r²SCAN predicts that RhAuPb4 (I422) (+0.8% uniaxial strain along [110]) has a density of states within about 0.2 eV of the Fermi energy of 0.491 states/eV per atom.

As measured, PbSnO3 (Fd-3m) has a band gap of 2.8 eV (powder, UV-vis diffuse reflectance). PBEsol gives PbSnO₃ (R32) a theoretical min. direct gap of 1.415 eV.

PBEsol gives beta-MgCl2 (P-3m1) (+0.5% biaxial strain in the (0001) plane) a hole effective mass (harmonic mean over directions) of 1.265 m_e.

PBEsol gives ordered Ge₁.₅Si₁.₅N₄ (P-6) ((0001) biaxial strain, ε∥ = +3%, ε⊥ = 0) (remark: doubtful) a hole effective mass (harmonic mean over directions) of 2.199 m_e and an energy difference ΔE with respect to the unstrained lattice of 30.60 meV per atom.

When ZrO2 (monoclinic, P21/c) is measured, the smallest direct gap is 5.3 eV (electron energy loss spectroscopy). PBE0@PBE gives cubic ZrO₂ a theoretical min. direct gap of 6.479 eV.

PBE gives spinel ZnNi₂O₄ (FM) a heat of formation of -0.99 eV per atom.

As measured, LuFe2 (Fd-3m) has a saturation moment per atom of 0.967 μB. RPBE predicts that LuFe₂ (Fd-3m) has a magnetization M of 0.97 Bohr magnetons per atom.

HSE06@PBE gives GeSi₂N₄ (Cc) ((001) in-plane biaxial strain of -1%) a theoretical bandgap energy of 4.93 eV.

rSCAN gives CdSnS₂ (P4/nmm) a density of states within about 0.2 eV of the Fermi energy of 0.195 states/eV per atom.

PBEsol gives ordered AlAs₀.₂₅Sb₀.₇₅ (R3m) ((0001) biaxial strain, ε∥ = +3%, ε⊥ = 0) (remark: without LO-TO splitting) a highest optical phonon frequency at Γ of 336 1/cm.

PET-MAD-S 1.6 (machine-learned potential) gives MgCd₂ZnS₄ (P3m1) a G_VRH of 19.57 GPa, an aggregate Young's modulus Y (VRH) of 53.09 GPa, a c11 of 86.69 GPa, a c12 of 49.99 GPa, a c13 of 43.20 GPa and a c33 of 109.8 GPa.

PBE+D3(BJ) predicts that trigonal IrTe₂ ((11-20) in-plane biaxial strain of +0.75%) has a density of states within about 0.2 eV of the Fermi energy of 0.573 states/eV per atom, a Fermi velocity averaged over the Fermi surface of 5.933 10⁵ m/s, an energy difference ΔE with respect to the unstrained lattice of 0.832 meV per atom and a mean in-plane stress (negative in compression) of 0.743 GPa.